compound & space group & case & functional & volume [Å³ per atom] & observed \\
\hline
InAl2P2As & I-4m2 & - & r2SCAN+D4 & 22.7 & - \\
PtWZr$_6$ & No. 139 & - & AM05 & 20.0 & - \\
VRuBi & F-43m & - & PET-MAD-S 1.6 (machine-learned potential) & 19.3 & - \\
Ti & P6/mmm & +2.4% uniaxial strain along [1-100] & SG4 & 16.7 & unstrained Ti (P63/mmc): volume 17.66 Å³/atom (diffraction) \\